Calculated properties

When InN (indium(III) nitride) (F-43m) (at 3 GPa) is calculated with DFT-PBE, the volume is 15.7 Å³ per atom. In experiments on InN (P63mc) at ambient pressure, the volume is 15.39 Å³/atom (diffraction).